When ordered W0.5Mo0.5S2 [Cmm2, #35] is calculated with r2SCAN+D3(BJ), the lattice constant a is 3.178 Å, the lattice constant b is 12.53 Å, the lattice constant c is 5.484 Å, the density is 6.209 g/cm³ and the mean distance to the nearest neighbour is 2.400 Å. We ran DFT-PBEsol on AgCo4Ti5 [P4/mmm, #123] (same cell size and shape as Ti5Co4Cu) and found that its mean distance to the nearest neighbour is 2.528 Å and its mean distance from the Ag site to its 14 nearest neighbours is 2.905 Å. When ScBa2S4 [I4/mmm, #139] is calculated with DFT-PBEsol, the volume is 26.5 Å³/atom. When Al3Cu4PtAg2 [P3m1, #156] is calculated with MACE-MPA-0 (machine-learned potential) (remark: without LO-TO splitting), the top optical phonon is 334 cm-1. We ran hybrid DFT (HSE06) on Nb2Pb3O8 [R-3m, #166] and found that its mean electron mass is 1.48 m_e. In the lab, unstrained FeSi2 (Cmce) shows a volume of 12.54 Å³/atom (diffraction). When beta-iron disilicide ((100) in-plane biaxial strain of -1.5%) is calculated with DFT (r2SCAN), the volume is 11.9 Å³/atom. We ran DFT-PBEsol on Mg3Zn4Te7 [Cm] and found that its hole mass (harmonic mean over directions) is 0.270 m_e, its shear modulus (Hill average) is 17.10 GPa, its Young's modulus (Hill average) is 45.36 GPa, its Poisson's ratio (Hill average) is 0.326 and its longitudinal speed of sound in a polycrystal is 3.705 km/s. When chlorogermane [Cmc21, #36] (external pressure of 3 GPa) is calculated with MGGAC (remark: doubtful), the hole mass (harmonic mean over directions) is 1.126 m_e. We ran SCAN+rVV10 on Fe5Mn3 [I4/mmm] (remark: doubtful) and found that its density of states within about 0.2 eV of the Fermi level is 0.639 states/eV per atom, its spin polarisation near the Fermi level is -15.85 % and its largest spin moment on one atom is 3.089 μB. When Bi2Zn2Ca [P-3m1, #164] is calculated with hybrid DFT (HSE06), the calculated band gap is 0.00 eV. When Mg2Pb3Se5 [R-3m, #166] ((11-20) in-plane biaxial strain of +1%) is calculated with hybrid DFT (HSE06), the strain normal to the (11-20) plane is -0.861 %. We ran DFT-PBEsol on SnV12As3 [Fm-3, #202] and found that its density of states within about 0.4 eV of the Fermi level is 0.936 states/eV per atom. When NbHf2Se2Te4 [P3m1, #156] is calculated with DFT (LDA), the density of states within about 0.2 eV of the Fermi level is 0.395 states/eV per atom. We ran DFT-PBEsol on AlGa3N3As [Pm, #6] and found that its density of states within about 0.2 eV of the Fermi level is 0.062 states/eV per atom. When ScGe3BiTe6 [R3m, #160] is calculated with r2SCAN+rVV10, the energy of formation is -0.37 eV/atom. When In2Cu2Pd3 [R-3m, #166] ((0001) in-plane biaxial strain of +1%) is calculated with DFT (r2SCAN), the volume is 16.0 Å³/atom. When RuK4O4 [C2/m, #12] is calculated with DFT (r2SCAN), the net moment is 0.22 μB/atom. We ran rev-vdW-DF2 on ordered NbS0.5Se1.5 [P3m1, #156] and found that its energy of formation is -0.95 eV/atom. We ran OFR2 on SnAu2Bi2 [P3m1, #156] and found that its calculated band gap is 0.00 eV. When Cr2V2C3 [C2/m, #12] ((001) in-plane biaxial strain of +1%) is calculated with MACE-MPA-0 (machine-learned potential), the energy relative to the unstrained cell is 3.183 meV/atom and the mean in-plane stress, positive in tension is 5.281 GPa. We ran DFT (r2SCAN) on Ti5Co4Nb [P4/mmm, #123] (same cell size and shape as NbCo4Al5) and found that its density of states within about 0.2 eV of the Fermi level is 0.659 states/eV per atom, its spin polarisation near the Fermi level is 40.82 % and its largest spin moment on one atom is 1.134 μB. When Zn3Mn2Zr [P4/mmm, #123] ((001) in-plane biaxial strain of -3%) is calculated with DFT (r2SCAN), the net moment is 0.00 μB/atom. When C2H4Sb4 [Cc, #9] is calculated with MS-B86bl, the mean electron mass is 0.47 m_e. When ZrTi3Se8 [R-3m] is calculated with rVV10, the volume is 24.1 Å³/atom. When CdMnSSe [Pmm2] (spins alternating (010) planes) is calculated with hybrid DFT (HSE06), the largest spin moment on one atom is 4.414 μB. We ran hybrid DFT (HSE06) on ordered Mg0.25Cd0.75S [R3m, #160] and found that its lattice constant a is 4.124 Å, its lattice constant c is 40.40 Å, its density is 4.100 g/cm³ and its mean distance to the nearest neighbour is 2.510 Å. We ran mBEEF on Hf3GeO [Cmcm, #63] (under uniaxial strain of -2.4% in the [100] direction) (remark: doubtful: the k-mesh, or the interpolation on it, may be too coarse) and found that its density of states within about 0.2 eV of the Fermi level is 0.289 states/eV per atom. When AgAu7 [Fm-3m, #225] is calculated with PET-OMat-S (machine-learned potential), the volume is 17.9 Å³/atom. We ran MN12-SX on Zn2HgMgTe4 [Amm2, #38] ((010) in-plane biaxial strain of -1%) and found that its calculated smallest direct gap is 1.362 eV. We ran mBEEF on ScAg2O4 [I41/a] (+2% biaxial strain in the (001) plane) (remark: doubtful: the average over energy may be far from the value at the Fermi level itself, and can even change the other way) and found that its density of states within about 0.4 eV of the Fermi level is 0.517 states/eV per atom. When tristrontium dibismuthide [R-3, #148] is calculated with MS1, the calculated band gap is 0.00 eV. We ran DFT (r2SCAN) on Al2In2SrBaTe8 [P422, #89] and found that its bulk modulus is 23 GPa.